compound & symmetry & system & functional & remark & result & measured \\
\hline
Sn5S2SeTe2 & I4mm & at 1.5 GPa & DFT-PBE & - & change in volume -3.803 % & - \\
Ge2As2Te5 & P-3m1, #164 & -1.5% [11-20] uniaxial strain & rev-vdW-DF2 & - & lattice constant a 4.142 Å; lattice constant c 16.79 Å; density 6.266 g/cm³; mean distance to the nearest neighbour 2.904 Å; shortest distance from As to its first shell of neighbours 2.845 Å; longest distance from As to its first shell of neighbours 3.025 Å & unstrained Ge2As2Te5 (trigonal, P-3m1): a = 4.084, c = 17.01 Å, density 6.3 g/cm³ (X-ray density) \\
PbSc2SnO6 (lead scandium tin oxide) & P4/mmm, #123 & - & PET-OMat-S (machine-learned potential) & - & lowest optical phonon at the zone centre (negative if imaginary) -187.8 cm⁻¹ & - \\
ordered HfGe0.5Si0.5O4 & C2/m, #12 & - & PET-MAD-S 1.6 (machine-learned potential) & without LO-TO splitting & highest zone-center phonon frequency 857 cm⁻¹ & - \\
β-PdZn & P4/mmm, #123 & -1.6% [001] uniaxial strain & PBE+SOC & - & density of states within about 0.2 eV of the Fermi level 0.216 states/eV per atom; mean Fermi velocity 11.09 10⁵ m/s & - \\
rhombohedral antimony & - & -0.75% [1-100] uniaxial strain & DFT-r2SCAN & without LO-TO splitting & highest zone-center phonon frequency 158 cm⁻¹ & unstrained Sb (rhombohedral beta-antimony, R-3m): highest zone-centre phonon 150.1 cm⁻¹ (Raman microscopy) \\
ordered ZrS0.5SeTe0.5 & P3m1, #156 & - & rVV10 & - & shear modulus (Hill average) 13.17 GPa; Young's modulus (Hill average) 35.10 GPa; elastic constant C11 92.96 GPa; elastic constant C12 41.83 GPa; elastic constant C13 16.41 GPa; elastic constant C33 32.87 GPa & - \\
intermetallic Mn2FePd & P4/mmm, #123 & - & SevenNet-l3i5 (machine-learned potential) & without LO-TO splitting & highest zone-center phonon frequency 280 cm⁻¹ & - \\
ordered PbGe0.5Sn0.5 & P3m1, #156 & - & DFT-PBE & - & lowest optical phonon at the zone centre (negative if imaginary) 15.17 cm⁻¹ & - \\
SbGa2AlP4 & P-4m2 & - & DFT-PBEsol & - & density 3.828 g/cm³; mean distance to the nearest neighbour 2.404 Å; lattice constant a 3.885 Å; lattice constant c 11.84 Å; mean distance from the Sb site to its 4 nearest neighbours 2.704 Å & - \\
intermetallic Au2Cu2In3Sn & Pmm2, #25 & (001) biaxial strain, ε = +0.5% & DFT-r2SCAN & - & density of states within about 0.2 eV of the Fermi level 0.310 states/eV per atom; energy relative to the unstrained cell 0.304 meV/atom; mean in-plane stress, positive in tension 0.507 GPa & - \\
SnSi13 (tin silicide) & R3, #146 & - & SCAN & - & calculated smallest direct gap 1.658 eV & - \\
W2SSe3 & - & sheet, +1.6% uniaxial strain in its plane, at right angles to a shortest lattice vector & DFT-PBEsol & doubtful & electron affinity 3.82 eV & - \\
titanium dioxide-II & - & - & DFT-PBE & - & volume 10.5 Å³ per atom & TiO2 (P42/mnm): volume 10.38 Å³/atom (diffraction) \\
intermetallic IrCuAl & F-43m, #216 & - & PET-OMat-S (machine-learned potential) & - & lowest optical phonon at the zone centre (negative if imaginary) 177.2 cm⁻¹ & - \\
ordered Cd0.25Zn0.75S & P3m1, #156 & (10-10) biaxial strain, ε = -0.75% & DFT (LDA) & - & energy relative to the unstrained cell 0.903 meV/atom; mean in-plane stress, positive in tension -0.958 GPa & - \\
ordered MoS0.5Se1.5 & Pmn2_1, #31 & (001) biaxial strain, ε = -2.4% & rev-vdW-DF2 & doubtful & mean electron effective mass 0.49 electron masses & - \\
ordered InGa0.5Al0.5O3 & P-6m2, #187 & - & DFT-PBEsol & - & elastic constant C33 298.1 GPa; elastic constant C44 101.9 GPa; Poisson's ratio (Hill average) 0.310; longitudinal speed of sound in a polycrystal 6.970 km/s; transverse speed of sound in a polycrystal 3.655 km/s; elastic Debye temperature 543.1 K & - \\
intermetallic ReRu & Pm-3m, #221 & - & DFT-PBEsol & - & density of states within about 0.2 eV of the Fermi level 1.835 states/eV per atom; spin polarisation near the Fermi level 5.29 %; largest spin moment on one atom 0.179 μB; energy relative to the P-3m1 structure 618.7 meV/atom & - \\
CuTaS3 (copper tantalum sulfide) & Amm2, #38 & - & DFT (LDA) & - & density of states within about 0.2 eV of the Fermi level 0.411 states/eV per atom & - \\
ordered Ba0.5Sr0.5Hf0.5Ti0.5O3 & P4/nmm, #129 & - & DFT-PBEsol & doubtful & hole mass (harmonic mean over directions) 1.288 m_e & - \\
Hf3ZrO8 & I-42m & - & DFT-PBEsol & doubtful & hole mass (harmonic mean over directions) 1.229 m_e & - \\
vanadium disulfide (VS2) & - & two-dimensional structure, strained +1.2% along both in-plane axes & PW91 & - & spin polarisation near the Fermi level 1.72 %; energy relative to the unstrained cell 2.513 meV/atom; mean in-plane stress, positive in tension 1.186 N/m & - \\
intermetallic TiWAl6 & P4/mmm, #123 & - & r²SCAN+SOC & - & density of states within about 0.2 eV of the Fermi level 0.256 states/eV per atom & - \\
B2 ruthenium aluminide & Pm-3m, #221 & - & DFT-PBE & - & volume 13.5 Å³ per atom & volume 13.39 Å³/atom (diffraction) \\
Cd4Mn2Se3Te3 & Pm & - & DFT-PBE & - & largest spin moment on one atom 4.314 μB & - \\
PbZn3S4 (lead zinc sulfide) & P3m1, #156 & in the CdZn3S4 lattice & DFT-PBEsol & without LO-TO splitting & highest zone-center phonon frequency 381 cm⁻¹ & - \\
intermetallic RhCo3 & P-6m2, #187 & +3.6% [0001] uniaxial strain & PET-OMat-S (machine-learned potential) & - & energy relative to the unstrained cell 14.39 meV/atom; uniaxial stress, positive in tension 10.70 GPa & - \\
zincite (zinc oxide) & - & - & DFT (LDA) & - & calculated band gap 0.79 eV & band gap 3.44 eV \\
Ca2Sc2CAs2 & P-6m2, #187 & +2.4% [0001] uniaxial strain & DFT-HSE06 & - & calculated band gap 0.00 eV & - \\
ordered WS0.75Se1.25 & Cm, #8 & Cm site ordering, fraction of unlike pairs = 45% & PET-OMat-S (machine-learned potential) & doubtful: it includes the strain energy of another functional's geometry & formation energy -0.64 eV per atom & - \\
ideal β-cristobalite silica & - & -1.2% [111] uniaxial strain & HSE06@PBE & - & calculated smallest direct gap 7.167 eV & unstrained SiO2 (P42/mnm): optical gap 8.75 eV (single crystal, 290 K, optical absorption threshold) \\